Computed values

Within r2SCAN meta-GGA, LiMn$_{3}$O$_{2}$F$_{6}$ (space group P2$_{1}$/c) is found to have a largest atomic spin magnetic moment of 3.910 μB.

NbWS$_{4}$ (space group P$\bar{6}$m2) was studied in rev-vdW-DF2, where its density equals 6.035 g/cm^3, its mean nearest-neighbour (NN) spacing equals 2.445 angstrom, its lattice parameter a equals 3.244 angstrom, its lattice parameter c equals 12.23 angstrom and its ⟨d$_{NN}$⟩ (S site, 3-fold coordination) equals 2.445 angstrom.

KNiPS$_{4}$ (space group P4$_{2}$/mnm) (+3% biaxial strain in the (001) plane) was studied in PET-OMat-S (machine-learned potential), where its energy relative to the unstrained structure equals 8.992 meV per atom and its average of the two in-plane principal stresses (tension taken as positive) equals 1.668 GPa.

In experiments on FePt (P4/mmm), the net moment is 1.7 μB/atom. Within DFT (PBEsol), L10 FePt (space group P4/mmm) is found to have a magnetic moment per atom of 1.60 μ_B/atom.

Within LAK, AgCuPdSn (space group Pm) (remark: doubtful: it includes the strain energy of another functional's geometry) is found to have a formation energy per atom of -0.04 eV atom⁻¹.

Within SevenNet-0 (machine-learned potential), ordered Zn$_{0.5}$Hg$_{0.5}$Se$_{0.5}$Te$_{0.5}$ (space group R3m) is found to have a lowest ω$_{opt}$(Γ) (< 0 if imaginary) of 34.13 cm-1.

PtCoPd$_{6}$ (space group R$\bar{3}$m) was studied in DFT (PBEsol), where its magnetic moment per atom equals 0.37 μ_B/atom.

Mg$_{4}$AlNbO$_{8}$ (space group I$\bar{4}$) (+3.38% shear strain between [001] and [100]) was studied in HSE06@PBE, where its calculated VBM–CBM gap equals 5.15 eV.